{"formula": "Ta2NbV3N6", "sg": "P-6", "case": "+2% biaxial strain in the (0001) plane", "xc": "MACE-MPA-0 (machine-learned potential)", "volume [Å³/atom]": 11}
{"formula": "AuCuSn8", "sg": "C222", "case": "-2.4% biaxial strain in the (100) plane", "xc": "DFT-PBE", "volume [Å³/atom]": 25}
{"formula": "BiSbS3", "sg": "No. 11", "xc": "PET-OMAD-S+D3(BJ) (machine-learned potential)", "volume [Å³/atom]": 23}
{"formula": "GeSi2O6", "sg": "No. 5", "case": "+2.4% axial strain in the [100] direction", "xc": "rigid-ion Morse (force field)", "volume [Å³/atom]": 14}
{"formula": "NaCuSe", "sg": "No. 129", "xc": "PET-MAD-S 1.6 (machine-learned potential)", "volume [Å³/atom]": 19, "experiment": "volume = 19.11 Å³/atom (diffraction)"}
{"formula": "ZrGeO4", "sg": "No. 123", "xc": "DFT-PBEsol", "volume [Å³/atom]": 10, "experiment": "ZrGeO4 (I41/a): volume = 10.41 Å³/atom (diffraction)"}
{"formula": "rocksalt ScN", "sg": "No. 225", "xc": "WC", "volume [Å³/atom]": 11, "experiment": "volume = 10.94 Å³/atom (diffraction)"}
{"formula": "tetragonal HfO2", "case": "(001) biaxial strain, ε = +1%", "xc": "CHGNet 0.3.0 (machine-learned potential)", "volume [Å³/atom]": 11, "experiment": "unstrained HfO2 (P21/c): volume = 11.53 Å³/atom (diffraction)"}
{"formula": "AlBNP", "sg": "No. 187", "xc": "PET-OMat-S+D3(BJ) (machine-learned potential)", "volume [Å³/atom]": 14}
{"formula": "Ge3Si", "sg": "No. 31", "xc": "MACE-MPA-0 (machine-learned potential)", "volume [Å³/atom]": 23}
{"formula": "WMo5", "sg": "P2/m", "xc": "DFT-PBEsol", "volume [Å³/atom]": 15}
{"formula": "TiCoNiAl", "sg": "No. 99", "xc": "PET-OMat-S (machine-learned potential)", "volume [Å³/atom]": 13}
{"formula": "AlB5P6", "sg": "Amm2", "xc": "GFN1-xTB (tight binding)", "volume [Å³/atom]": 18}
{"formula": "Fe2CoPtB2", "sg": "No. 42", "xc": "DFT (LDA)", "volume [Å³/atom]": 9}
{"formula": "CdZnAsI", "sg": "No. 156", "xc": "PBEsol+D3(BJ)", "volume [Å³/atom]": 28}
{"formula": "2H-WSSe", "sg": "P63mc", "case": "-2% biaxial strain in the (0001) plane", "xc": "PET-OMAD-S+D3(BJ) (machine-learned potential)", "volume [Å³/atom]": 17}
{"formula": "Ca3Mn2O7", "sg": "No. 63", "xc": "DFT-PBE", "volume [Å³/atom]": 11, "experiment": "volume = 11.21 Å³/atom (diffraction)"}
{"formula": "BiSbO4", "sg": "Pnna", "case": "at 5 GPa", "xc": "PET-MAD-S 1.6 (machine-learned potential)", "volume [Å³/atom]": 13, "experiment": "BiSbO4 (C2/c) at ambient pressure: volume = 12.86 Å³/atom (293 K, diffraction)"}
{"formula": "SrAg2Zn2", "sg": "No. 139", "xc": "revPBE", "remark": "doubtful: it relaxed to a cell whose proportions differ from the given one's by over 8%", "volume [Å³/atom]": 23}
{"formula": "HfZrCrN3", "sg": "No. 156", "xc": "DFT-PBEsol", "remark": "not the ground state", "volume [Å³/atom]": 10}
{"formula": "NiGa4", "sg": "No. 139", "xc": "PET-OMat-S (machine-learned potential)", "volume [Å³/atom]": 17}
{"formula": "NbW2Si6", "sg": "No. 21", "case": "+3% axial strain in the [100] direction", "xc": "DFT-PBEsol", "volume [Å³/atom]": 14}
{"formula": "CaCu5-type LaNi5", "sg": "No. 191", "case": "(11-20) biaxial strain, ε = +1.5%", "xc": "PET-OMat-S (machine-learned potential)", "volume [Å³/atom]": 14, "experiment": "unstrained LaNi5 (P6/mmm): volume = 14.46 Å³/atom (diffraction)"}
{"formula": "HgZnSe2", "sg": "R3m", "xc": "Stillinger-Weber (force field)", "volume [Å³/atom]": 25}
{"formula": "Ru3SiGe4", "sg": "No. 156", "case": "(0001) biaxial strain, ε = -1.5%", "xc": "DFT-PBEsol", "volume [Å³/atom]": 17}
{"formula": "TaTiRu2", "sg": "No. 123", "case": "(100) biaxial strain, ε = +1.5%", "xc": "DFT-PBEsol", "volume [Å³/atom]": 15}
{"formula": "BaSrTi2O6", "sg": "No. 38", "case": "-1% axial strain in the [100] direction", "xc": "PET-MAD-S 1.6 (machine-learned potential)", "volume [Å³/atom]": 12}
{"formula": "Cd2SnSiO6", "sg": "R3", "case": "-2.4% biaxial strain in the (10-10) plane", "xc": "PET-OMat-S (machine-learned potential)", "volume [Å³/atom]": 12}
{"formula": "NaGdS2", "sg": "R-3m", "xc": "PET-OMat-S (machine-learned potential)", "volume [Å³/atom]": 24, "experiment": "volume = 23.16 Å³/atom (293 K, diffraction)"}
{"formula": "zinc-blende GaP", "sg": "F-43m", "xc": "DFT-PBE", "volume [Å³/atom]": 21, "experiment": "volume = 20.24 Å³/atom (diffraction)"}
{"formula": "lonsdaleite Ge", "case": "+3% axial strain in the [11-20] direction", "xc": "Tersoff (force field)", "volume [Å³/atom]": 23, "experiment": "unstrained Ge (Fd-3m): volume = 22.64 Å³/atom (298 K, diffraction)"}
{"formula": "BaCaTi2O6", "sg": "No. 99", "case": "(001) biaxial strain, ε = +1%", "xc": "MACE-MPA-0 (machine-learned potential)", "volume [Å³/atom]": 13}